Simulation summary

Zr2Ni (I4/mcm), at 1.5 GPa / PBE / calculated electronic band gap 0.0 eV [expt.: Zr2Ni (I4/mcm) at ambient pressure: band gap = 0 eV (a metal, no gap)]